{"compound": "A15 Nb₃Rh", "system": "(100) face", "method": "BEEF-vdW, on RPBE's structures", "BEEF-vdW hydrogen adsorption energy E_ads [eV]": -0.74}
{"compound": "lithium ditungstate", "space_group": "#2", "method": "r2SCAN+rVV10", "K_0 [GPa]": 65}
{"compound": "RbYO₂", "space_group": "#166", "method": "an estimate of Ce³⁺'s light (PBEsol ΔSCF and a learned potential's force constants)", "predicted Stokes shift ΔS of the Ce³⁺ activator [eV]": 0.27, "estimated spectral width of each of the two luminescence bands of trivalent cerium at 300 K [meV]": 223}
{"compound": "CaY2O4", "space_group": "Pnma", "method": "r²SCAN", "total magnetic moment per atom [μB per atom]": 0.00}
{"compound": "CrCoPt₂", "space_group": "#123", "system": "(101) face", "method": "r²SCAN", "work function Φ [eV]": 4.50}
{"compound": "PrAu₂In", "space_group": "#225", "system": "(110) face", "method": "PBEsol", "surface energy γ [J/m2]": 1.01}
{"compound": "CaMgSb2", "space_group": "Pnma", "method": "r2SCAN+rVV10", "cell volume per atom [A^3/atom]": 27.6}
{"compound": "La2SbTe3", "space_group": "P4/nmm", "method": "r2SCAN+rVV10", "shear modulus G [GPa]": 31, "E-modulus [GPa]": 78}
{"compound": "Ta₅NbC₆", "space_group": "#12", "method": "r²SCAN", "cell volume per atom [A^3/atom]": 11.1}
{"compound": "rubidium lead bromide", "space_group": "#63", "system": "(021) face", "method": "r2SCAN+rVV10", "surface energy γ [J/m2]": 0.29}
{"compound": "V₈Cr", "space_group": "#139", "system": "(211) face", "method": "r²SCAN", "surface energy γ [J/m2]": 2.72}
{"compound": "sodium hexachlorozirconate", "space_group": "#148", "system": "(0001) face", "method": "HSE06, as a correction to r2SCAN+rVV10", "ionization energy (HSE06) [eV]": 8.85, "hybrid-functional (HSE06) electron affinity at the most stable facet [eV]": 3.94}
{"compound": "rubidium hexafluorosilicate", "space_group": "#225", "method": "G0W0 from r2SCAN (with r2SCAN's spin-orbit coupling added)", "calculated smallest direct gap from G0W0 with spin-orbit coupling [eV]": 12.70, "calculated ΔE_g (direct minus fundamental, SOC-corrected G0W0) [eV]": 0.00}
{"compound": "NaCl-type manganese mononitride", "method": "r²SCAN", "shear modulus G [GPa]": 131, "E-modulus [GPa]": 323}
{"compound": "SrLaNiRuO₆", "space_group": "#7", "method": "r²SCAN", "crystallographic density D_x [g/cm^3]": 6.62, "E_hull (compound itself excluded from the hull) [meV/atom]": -26, "crystal binding energy relative to isolated atoms [eV per atom]": 5.69}
{"compound": "HgSnAs₂", "space_group": "#122", "system": "(110) face", "method": "r²SCAN", "non-dissociative CH₄ adsorption energy with the r2SCAN functional [eV]": -0.09}
{"compound": "Ag7NiSb8S8", "space_group": "P1", "method": "r2SCAN+rVV10", "shear modulus G [GPa]": 10, "E-modulus [GPa]": 27}
{"compound": "Zr₂ReFe₃", "space_group": "#166", "method": "r²SCAN", "shear modulus G [GPa]": 64, "E-modulus [GPa]": 170}
{"compound": "Fe₃Al₂Si₃", "space_group": "#2", "system": "silver at an interstitial site", "method": "r2SCAN, against HSE06's band edges", "depth of the donor charge transition level from the CBM [eV]": 0.51, "distance of the deepest charge transition level from the closer band edge [eV]": 0.49}
{"compound": "barium aluminate", "space_group": "#62", "method": "r²SCAN", "crystallographic density D_x [g/cm^3]": 5.15, "crystal binding energy relative to isolated atoms [eV per atom]": 5.95, "measured": "BaAl2O4 (P63): density 3.99 g/cm³"}
{"compound": "CaNi₄O₈", "space_group": "#166", "method": "r2SCAN+U+rVV10", "maximum magnetic moment on an individual atom [Bohr magnetons]": 1.68, "net magnetization [T]": 0.00, "energy by which FM order is favored over the best competing order [meV per magnetic atom]": -3}
{"compound": "La5Al9", "space_group": "R-3m", "method": "r²SCAN", "K_0 [GPa]": 65}
{"compound": "ZnHfN₂", "space_group": "#156", "system": "hydrogen at an interstitial site", "method": "r²SCAN", "excess volume of the cell with one added H atom over the pristine cell [Å³]": 4.0, "difference in total cell magnetic moment (with minus without one interstitial H atom) [Bohr magnetons]": 0.00}
{"compound": "AgGaGe₂Se₆", "space_group": "#9", "method": "r²SCAN", "effective static dielectric constant seen by a point charge": 9.9}